## FeH(OH)F2·H2O in C2/m
r²SCAN+rVV10 results
atomic volume: 8 Å^3/atom

## Lu₃GaO₆ in P2₁/c
r2SCAN results
formation energy: -3.3 eV per atom

## CuAu-ordered Ga₂SbAs in P4̄m2
r2SCAN results
computed minimum direct band gap: 0.26 eV
observed: GaAs0.5Sb0.5 (alloy, F-43m): band gap = 0.81 eV

## Ba₂GaO₃Cl in P4/nmm
r²SCAN+rVV10 results
atomic volume: 17 Å^3/atom

## YCu₂ScTe₄ in Cmm2
PBEsol results
magnetic moment per atom: 0.0 μB per atom

## Mo4NiSiB2 in I4/mcm
r2SCAN results
formation energy: -0.4 eV per atom

## RbLuTe₂ in R3̄m
r2SCAN results
magnetic moment per atom: 0.0 μB per atom

## KFe₄Se₄ in Amm2
r²SCAN+rVV10 results
formation energy: -0.6 eV per atom

## ThZr₂S₄ in P2/m
r2SCAN results
atomic volume: 22 Å^3/atom

## Be₄P₂Se in I4̄m2
diffusion Monte Carlo on cohesion (with LDA's fixed nodes, against r²SCAN+rVV10) results
DMC correction to the cohesive energy: -0.36 eV per atom

## GdRh₃B₂ in P6/mmm
r2SCAN results
shear modulus μ: 69 GPa
modulus of elasticity: 187 GPa

## Ba₂AsH in P4/nmm
r²SCAN+rVV10 results
formation energy: -1.1 eV per atom

## Ta₂H in C2/m
r2SCAN results
formation energy: -0.1 eV per atom
observed: Ta2H (phase not stated): formation enthalpy = -32.6 kJ/mol, or -0.113 eV/atom (single crystal, 298 K)

## Bi₂SiO₅ in C2/m
r2SCAN results
computed E_gap: 3.2 eV

## LaB4 in P4/mbm
PBE results
ρ_calc: 5.41 g/cm³
formation energy ΔE_cp relative to the most competing phases: -32 meV/atom
energy of cohesion: 6.41 eV per atom
density of states at the Fermi level: 0.12 per eV per atom
observed: density = 5.44 g/cm³ (UB4 type, X-ray density)

## LuHfBO₅ in C2/c
PBE results
magnetic moment per atom: 0.0 μB per atom

## Mn₂SbO₆ in P4₂/mnm
PBE results
atomic volume: 11 Å^3/atom

## HgCd2I6 in Cc
PBE results
magnetic moment per atom: 0.0 μB per atom

## Mg₂PCl in Pna2₁
r²SCAN+rVV10 results
formation energy: -1.1 eV per atom

## manganotapiolite (MnTa₂O₆)
r²SCAN+rVV10 results
atomic volume: 12 Å^3/atom
observed: MnTa2O6 (Pbcn): volume = 11.71 Å³/atom (diffraction)

## B₁₄Se₂S₃ in Cm
r²SCAN+rVV10 results
computed E_gap: 2.5 eV

## Co(OH)₂ in Fdd2
r2SCAN results
highest magnetic moment on any atom: 2.38 μB
magnetisation μ_0M: 0.00 T
lowest energy among non-FM spin configurations, referenced to FM: -23.6 meV per magnetic atom

## Ag₂Se in I4̄m2
PBE results
atomic volume: 46 Å^3/atom
observed: Ag2Se (P212121): volume = 19.80 Å³/atom (diffraction)

## BeClF in P212121, shells: Cl 3p
PBE-1/2 on Cl 3p results
excess of the least direct gap over the band gap in PBE-1/2 on Cl 3p: 0.00 eV